formula	symmetry	system	method	remark	result	expt.
In₂Ga₂As₂BiSb	Pm	-	DFT (PBEsol)	-	mixing enthalpy with respect to R3m InGaAsBi and R3m InGaAsSb 1.548 meV per atom	-
Sn₃GeO₈	Cmmm	neutral Ge-on-Sn antisite defect (site 1 of 2), 48-atom cell, from the pure elements	PBE+D3(BJ)	doubtful: it includes the strain energy of another functional's geometry	formation energy E_f -0.13 eV	-
L10-ordered GaMn	-	-	CHGNet 0.3.0 (machine-learned potential)	-	atomic volume 13.6 Å3/atom	-
Pb3S2Se	C2/m	(100) surface, 12.9 Å film	HSE06 hybrid DFT	-	IP 5.00 eV	-
SnGeBr₂I₂	P2/m	Ga substitutional on Sn, 1 in 4	DFT-LDA	doubtful: it includes the strain energy of another functional's geometry	substitution energy 0.65 eV	-
AlScN₂	Pna2₁	-	BLYP	doubtful: it includes the strain energy of another functional's geometry	heat of formation -1.63 eV/atom	-
B3As2Sb	Imm2	-	DFT-LDA	-	atomic volume 14.7 Å3/atom	-
PdIn2	-	(010) film, about 7 Å thick ({100} on the underlying tetragonal axes), with Ga for the outermost In	DFT (PBEsol)	-	calculated Eg 0.00 eV	-
ZnSiN₂	R3m	(112̄0) surface plane, 6.1 Å film	PBE+D3(BJ)	doubtful: it includes the strain energy of another functional's geometry	E_surf 1.48 J/m^2	-
TiHfSi₄	Amm2	Al substitutional on Si (site 3 of 4), 25% Al	DFT-LDA	-	density of states within about 0.4 eV of the Fermi energy 0.316 states/eV per atom	-
LaCl₃	P3̄	S substitutional on Cl, 1 in 18	HSE06 hybrid DFT	-	calculated widest band gap in the vicinity of the Fermi level 2.835 eV; calculated HOMO-LUMO gap 2.141 eV; M_tot per cell 1 Bohr magnetons; maximum local spin moment 0.512 Bohr magnetons	undoped LaCl3 (P63/m): band gap = 7.0 eV
InSc₂YN₄	I4̄m2	(100) surface plane, 11.6 Å film	PW91	doubtful: it includes the strain energy of another functional's geometry	E_surf 0.95 J/m^2	-
SnSSe	Cm	-	r2SCAN+D3(BJ)	-	calculated Eg 1.13 eV	SnSSe (alloy, P-3m1): band gap = 1.59 eV (nanostructure, diffuse reflectance)
wurtzite InSb	P6₃mc	(101̄0) surface plane, 4.0 Å film	LAK	-	IP 4.94 eV	InSb (F-43m): ionisation energy = 4.77 eV
GeSi₂C₂Sn	P3m1	-	PBE+D3(BJ)	-	density of states within about 0.4 eV of the Fermi energy 0.114 states/eV per atom	-
Al₂GaAs₃	I4̄m2	(100) surface plane, 8.0 Å film	DFT (PBEsol)	-	conduction band minimum below the vacuum level 4.25 eV	-
BiSb3Te6	Cm	sheet, 1 layer	r2SCAN+rVV10	-	conduction band minimum below the vacuum level 4.18 eV	-
Al₄CuPt	P4/mmm	Cd substitutional on Cu, 1 in 4	DFT (PBEsol)	-	density of states within about 0.4 eV of the Fermi energy 0.337 states/eV per atom	-
Pd3P2S8	P-3m1	sheet, 1 layer	PET-OMAD-S (machine-learned potential)	doubtful: it includes the strain energy of another functional's geometry	heat of formation -0.31 eV/atom	-
Al₂In₄P₅As	Pm	-	PET-OMat-S+D3(BJ) (machine-learned potential)	-	atomic volume 24.0 Å3/atom	-
TaTiSi2	Cmmm	-	DFT (PBE)	-	density of states within about 0.2 eV of the Fermi energy 0.543 states/eV per atom	-
SnVS₂Se₂	Pm	free-standing 2D crystal, 2 layers	PBE+D3(BJ)	doubtful: differences from other cells or methods may come from unequal k-meshes, smearings or other settings	magnetic moment per atom 0.14 μB/atom	-
PtNi	P6̄m2	(112̄0) surface plane, 9.4 Å film	DFT (PBEsol)	-	density of states within about 0.2 eV of the Fermi energy 1.611 states/eV per atom; near-EF spin polarization -59.47 %; maximum local spin moment 0.813 Bohr magnetons	-
InGaAl2N4	R3m	Sn substituting for In, 1 in 4	PET-OMAD-S (machine-learned potential)	-	substitution energy 0.08 eV	-
Ta₂PdS₅Se	Cm	free-standing 2D crystal, 2 layers	PBE+D3(BJ)	-	average nearest-neighbor distance 2.419 Å; thickness between the outermost atoms 9.431 Å; average interlayer spacing 5.815 Å	-
HgCdSSe	Pmm2	neutral S-on-Hg antisite defect, 32-atom cell, from the pure elements	r2SCAN meta-GGA	doubtful: it includes the strain energy of another functional's geometry	formation energy E_f 2.18 eV	-
In₄HgZnS₈	F4̄3m	-	PBE+D3(BJ)	-	bulk modulus B0 72 GPa	-
monoclinic AlGaO3	C2/m	-	r2SCAN meta-GGA	-	calculated Eg 3.91 eV	AlGaO3 (alloy, R-3c): band gap = 6.45 eV (film, XPS energy-loss onset)
rock-salt ZrC	Fm3̄m	(110) surface plane, 6.6 Å film	DFT (PBEsol)	-	calculated Eg 0.00 eV	-
NiSi	Pmmn	under +0.75% of biaxial strain in the (001) plane	DFT (PBEsol)	-	density of states within about 0.4 eV of the Fermi energy 0.284 states/eV per atom	-
CrMgO₄	I4₁/amd	(110) surface plane, 7.0 Å film	MACE-MPA-0 (machine-learned potential)	-	E_surf 0.56 J/m^2	-
Ga6PAs5	P3m1	neutral As vacancy (site 5 of 5), 36-atom cell, from the pure elements	SevenNet-l3i5+D3(BJ) (machine-learned potential)	-	formation energy E_f 2.60 eV	-